formula; space group; system; functional; remark; result; observed
Ba2SrPbSe4; P2/m; +1.5% biaxial strain parallel to (001); DFT-PBEsol; -; "wavenumber of the lowest-lying optical phonon at the Brillouin zone centre (negative if imaginary) 37.44 cm⁻¹; average electronic part of the relative permittivity 6.869; orientationally averaged refractive index in the long-wavelength limit 2.621"; -
InSb-I; -; uniaxial strain ∥ [001]: +1.2%; mBJ; -; calculated direct band gap 0.244 eV; unstrained InSb (F-43m): band gap 0.16 eV
In4N2PAs; I-4; +3% biaxial strain parallel to (001); PET-OMAD-S (machine-learned potential); -; wavenumber of the lowest-lying optical phonon at the Brillouin zone centre (negative if imaginary) 70.08 cm⁻¹; -
Ta2NbTiS8; Pmm2; -; rVV10; without LO-TO splitting; highest Γ-point phonon frequency 381 cm⁻¹; -
Rb3ClBr2; P-3m1; at the lattice parameters of Cs3ClBr2; DFT-HSE06; -; wavenumber of the lowest-lying optical phonon at the Brillouin zone centre (negative if imaginary) 28.29 cm⁻¹; -
BaAl2Se2Te2; Cccm; uniaxial strain ∥ [100]: +1%; DD-r2SCANH+SOC; -; calculated band-gap energy 3.4 eV; -
InGa5ScSb7; R3m; at the lattice parameters of InGa5AlSb7; DFT-HSE06; -; calculated direct band gap 0.773 eV; -
Pt2CuAl2; P3m1; -; HSE12s; -; mean atomic volume 16 Å^3/atom; -
HgRh2NiC; P4/mmm; -; MS1; -; formation energy from the elements 0.2 eV atom⁻¹; -
CdIn4P4S; R3m; -; WC; -; mean atomic volume 26 Å^3/atom; -
PdB3; P-6m2; -; r2SCAN+SOC; -; mean atomic volume 9 Å^3/atom; -
AlNbO4; I-4m2; -; MACE-MPA-0+D3(BJ) (machine-learned potential); -; formation energy from the elements -2.9 eV atom⁻¹; -